Computed values

Q: What does DFT (PBE) give for tetragonal Na2Ti2Sb2O [I4/mmm]?
A: The spin moment of titanium is 0.29 Bohr magnetons.

Q: What does r2SCAN, corrected for spin-orbit coupling give for natrotantite (Na2Ta4O11)?
A: The calculated direct gap E_g^dir is 4.06 eV.
Measurements on it find a smallest direct gap of 4.5 eV (powder, UV-vis diffuse reflectance).